YTaO4 (P2/c): calculated and measured properties

Formation energy: calculated: DFT-LDA -3.671 eV/atom; r2SCAN+rVV10 -3.627 eV/atom | experiment: -2067 kJ/mol, or -3.571 eV/atom (formation enthalpy, M' monoclinic, powder, 298 K, oxide melt solution calorimetry with literature oxide enthalpies)